Calculated properties

| Crystal | Space group | System | Functional | Remark | Result | observed |
|---|---|---|---|---|---|---|
| C4H20Al4Cl2P2O6 | P-1 | - | rVV10 | doubtful: the cell isn't fully relaxed | bulk modulus B_0 18 GPa | - |
| ZnGa2SnO6 | R3, rhombohedral | - | HSE06 | - | electron effective mass 0.24 m_e | - |
| Ga4Al2As3Sb3 | P3m1 | -1.5% biaxial strain in the (0001) plane | r²SCAN | - | strain energy E_s 5.355 meV atom⁻¹; mean in-plane normal stress in the tension-positive convention -2.211 GPa | - |
| Sr2RhCdN | P4/mmm, tetragonal | -2% [001] uniaxial strain | SevenNet-l3i5 (machine-learned potential) | - | mean atomic volume 23.5 A^3/atom | - |
| CrSb2 | Pnn2 | -1% uniaxial strain along [100] | PBEsol | - | maximum distance from Cr to its first-shell neighbors 2.688 Å; average strain perpendicular to the loading direction 0.330 % | - |
| ZnAl2B6 | P6/mmm | on the lattice of MgAl2B6 | PBEsol | - | density of states within about 0.2 eV of the Fermi energy 0.105 states/eV per atom | - |
| Y2C electride | R-3m | -0.75% biaxial strain in the (10-10) plane | r²SCAN | - | mean atomic volume 22.9 A^3/atom | unstrained Y2C (R-3m): volume = 22.71 Å³/atom (diffraction) |
| CsGaBr6 | P1, triclinic | - | SCAN | doubtful | electron effective mass 2.66 m_e | - |